Simulation summary

Q: What does LDA give for potassium zinc antimonide (KZnSb) (P4/nmm)?
A: The atomic volume is 26.4 Å³ per atom.
In experiments on KZnSb (P63/mmc), the volume is 31.24 Å³/atom (diffraction).

Task: estimate the HSE06 result for TiHf3S5Se3 (P3m1).
Answer: calculated E_gap 0.63 eV

Task: estimate the HSE06 result for the V-Fe-Bi compound VFeBi (P63/mmc) (remark: doubtful: the cell isn't fully relaxed).
Answer: calculated E_gap 0.00 eV

Task: estimate the MACE-MPA-0 (machine-learned potential) result for Ba4SrO5 (I4/m).
Answer: lowest zone-centre optic mode frequency (negative when imaginary) 42.29 cm⁻¹

Task: estimate the PBEsol result for the V-Ru compound V7Ru (Im-3m).
Answer: intrinsic resistivity at 300 K 27.8 μΩ·cm

Task: estimate the PET-OMat-S+D3(BJ) (machine-learned potential) result for KGaTe2 (I-42d) (remark: without LO-TO splitting).
Answer: highest optical phonon frequency at Γ 214 cm⁻¹

Q: What does r2SCAN give for molybdenum silicide (MoSi) (P213) (cell parameters taken from VSi) (remark: without LO-TO splitting)?
A: The highest optical phonon frequency at Γ is 501 cm⁻¹.

Q: What does r2SCAN give for Hg6ZnS2Se5 (R3m) (applied [0001]–[1-100] shear of +3.38%)?
A: The mean nearest-neighbour distance is 2.577 Å, the shortest Zn nearest-neighbour distance is 2.448 Å and the longest Zn bond length in the first coordination shell is 2.554 Å.